Experiment gives unstrained AlP (cubic, F-43m) a smallest direct gap of 3.6 eV (4.2 K, at Γ point).
Task: estimate the HSE06@PBE result for cubic aluminum phosphide (under biaxial strain of +3% in the (111) plane, other dimensions fixed).
Answer: calculated smallest direct gap 3.418 eV

Q: What does DFT (r2SCAN) give for PbCdSe2 [P3m1]?
A: The calculated smallest direct gap is 1.986 eV.

Task: estimate the DFT-LDA result for ordered Cd₀.₅Zn₀.₅S [P4̄m2, #115] (at the lattice parameters of CdZnSe₂).
Answer: calculated smallest direct gap 0.951 eV

Q: What does DFT (PBE) give for ordered ZnS₀.₇₅Se₀.₂₅ [P3m1, #156] (under biaxial strain of +2% in the (0001) plane, other dimensions fixed)?
A: The calculated smallest direct gap is 1.328 eV.

Task: estimate the PBEsol0 result for Al₂ScYO₆ [I4̄2m, #121].
Answer: calculated smallest direct gap 5.410 eV

Q: What does WC give for ordered Ge₀.₂Si₀.₈C [I4̄m2, #119] (uniaxial [110] strain of +2.4%)?
A: The calculated smallest direct gap is 1.352 eV.

Task: estimate the HSE06@PBE result for ordered Sn₀.₅GeSi₁.₅N₄ [C2/m, #12] (under uniaxial strain of +3.6% in the [100] direction, other dimensions fixed).
Answer: calculated smallest direct gap 2.184 eV

Task: estimate the hybrid DFT (HSE06) result for ordered Hf₀.₂₅Zr₀.₂₅Ti₀.₅O₂ [C222, #21].
Answer: calculated smallest direct gap 3.747 eV

Q: What does DFT (PBEsol) give for SnAl₂O₅ [Cmcm, #63] ((001) in-plane biaxial strain of +0.8%)?
A: The calculated smallest direct gap is 3.325 eV.

Q: What does HSEsol give for 2H delafossite copper indium oxide?
A: The calculated smallest direct gap is 2.572 eV.

Q: What does GW (G0W0 from PBEsol) give for ordered Sn₀.₅Ge₀.₅S₀.₅Se₀.₅ [P2₁/m, #11] ((001) in-plane biaxial strain of -1.5%)?
A: The calculated smallest direct gap is 1.105 eV.

Task: estimate the PBE+D3(BJ) result for ordered Mg₀.₂Zn₀.₈S [R3m, #160] ((0001) in-plane biaxial strain of +1.5%).
Answer: calculated smallest direct gap 2.032 eV

Task: estimate the HSE06@PBE result for LiPO2H2 [C2/m].
Answer: calculated smallest direct gap 6.782 eV

Experimentally, SiC (F-43m) has a smallest direct gap of 6.0 eV (cubic, 300 K).
Q: What does DFT-LDA give for beta-silicon carbide?
A: The calculated smallest direct gap is 4.601 eV.

Task: estimate the HSE06@PBE result for ordered In₀.₅GaAl₀.₅O₃ [R3, #146] ((0001) in-plane biaxial strain of -0.75%).
Answer: calculated smallest direct gap 4.133 eV

Q: What does HSE06@PBE give for ordered HgCl₀.₅I₀.₅ [I4mm, #107]?
A: The calculated smallest direct gap is 3.386 eV.

In experiments on Cd0.5Zn0.5S0.5Se0.5 (wurtzite, P63mc), the band gap is 2.43 eV (film, 300 K, optical transmission).
Q: What does HSE06@PBE give for ordered Cd₀.₅Zn₀.₅S₀.₅Se₀.₅ [P3m1, #156]?
A: The calculated smallest direct gap is 1.526 eV.

Task: estimate the HSE06@PBE result for Hf2ZrGeSi2N8 [C2] (-1% uniaxial strain along [010]).
Answer: calculated smallest direct gap 3.065 eV

Task: estimate the HSE06@PBE result for ordered Ga₀.₅Al₀.₅N [P3m1, #156] (uniaxial [11̄00] strain of -1%).
Answer: calculated smallest direct gap 4.197 eV

Task: estimate the DFT (PBEsol) result for Ti₂ZrPb₃O₉ [Pm, #6].
Answer: calculated smallest direct gap 2.183 eV

Q: What does DFT (r2SCAN) give for GaYPbO₄ [I4mm, #107]?
A: The calculated smallest direct gap is 1.941 eV.

Q: What does DFT (PBE) give for InGaAl8As10 [Cm] (-1% biaxial strain in the (100) plane)?
A: The calculated smallest direct gap is 1.235 eV.

Measurements on BN (hexagonal (layered), P63/mmc) find a smallest direct gap of 6.42 eV (film, 300 K, photocurrent excitation spectroscopy).
Task: estimate the GW (G0W0 from PBE) result for c-boron nitride (at 3 GPa) (remark: doubtful: the pseudopotential, basis or grid may have caused an error).
Answer: calculated smallest direct gap 10.90 eV

When unstrained CdF2 (Fm-3m) is measured, the smallest direct gap is 8.4 eV.
Q: What does DFT (r2SCAN) give for fluorite cadmium fluoride [Fm3̄m, #225] ((111) in-plane biaxial strain of +0.8%)?
A: The calculated smallest direct gap is 3.963 eV.